trigonal Cu4S3Se in P3m1
functional: PBE+D3(BJ)
remark: doubtful: it includes the strain energy of another functional's geometry
energy of formation: -0.2 eV per atom

CdI2-type PtSe2, biaxially strained by +0.75% in the (0001) plane
functional: PBE+D3(BJ)
density of states within about 0.2 eV of the Fermi level: 0.245 states/eV per atom
energy relative to the unstrained cell: 1.323 meV/atom
mean in-plane stress, positive in tension: 1.430 GPa

Mn3Fe3Sn2N2 in P-4m2, +1.6% biaxial strain in the (100) plane
functional: DFT (PBEsol)
calculated band gap: 0.0 eV

tetragonal TaSbS5 in I4mm
functional: SevenNet-l3i5 (machine-learned potential)
remark: without LO-TO splitting
top optical phonon: 499 cm⁻¹

InBP2 in R3m
functional: DFT (PBE)
density: 4.204 g/cm³
mean distance to the nearest neighbour: 2.136 Å
lattice constant a: 3.683 Å
lattice constant c: 18.93 Å
mean distance from the P site to its first shell of neighbours: 2.143 Å

TiPt2Se3S3, two-dimensional crystal
functional: PBE+D3(BJ)
remark: doubtful
electron affinity: 5.4 eV

trigonal Mo2SeTe3 in P3m1, uniaxial [0001] strain of +1%
functional: HSE06@PBE
calculated band gap: 1.1 eV

orthorhombic HfWO5 in Pmn21, biaxially strained by -1% in the (010) plane
functional: DFT (PBEsol)
volume: 14 Å³ per atom

orthorhombic Cs2CoSe2 in Ibam, biaxially strained by +0.8% in the (100) plane
functional: DFT (PBEsol)
remark: not the ground state
lattice constant a: 7.269 Å
lattice constant b: 14.24 Å
lattice constant c: 6.511 Å
density: 4.757 g/cm³
mean distance to the nearest neighbour: 2.863 Å
shortest distance from Co to its first shell of neighbours: 2.404 Å

TiTaMoCo9 in P4mm
functional: MACE-MPA-0 (machine-learned potential)
volume: 12 Å³ per atom

tetragonal Li4AsH in I41/a
functional: PET-MAD-S 1.6+D3(BJ) (machine-learned potential)
volume: 15 Å³ per atom

B3 ZnO
functional: vdW-DF
volume: 13 Å³ per atom
measured: ZnO (P63mc): volume 11.80 Å³/atom (diffraction)

Sc3InAl2N6 in C2
functional: PBE0
calculated smallest direct gap: 3.692 eV

2H-CuGaO2 in P63/mmc
functional: PET-MAD-S 1.6+D3(BJ) (machine-learned potential)
volume: 11 Å³ per atom
measured: CuGaO2 (R-3m): volume 11.32 Å³/atom (diffraction)

monoclinic Sr2Co2O5 in Cc
functional: PBE+U
volume: 14 Å³ per atom
measured: Sr2Co2O5 (Ima2): volume 13.36 Å³/atom (diffraction)

Cu2O in Pn-3m
functional: PBE0
calculated smallest direct gap: 2.844 eV
measured: band gap 2.2 eV (cuprite)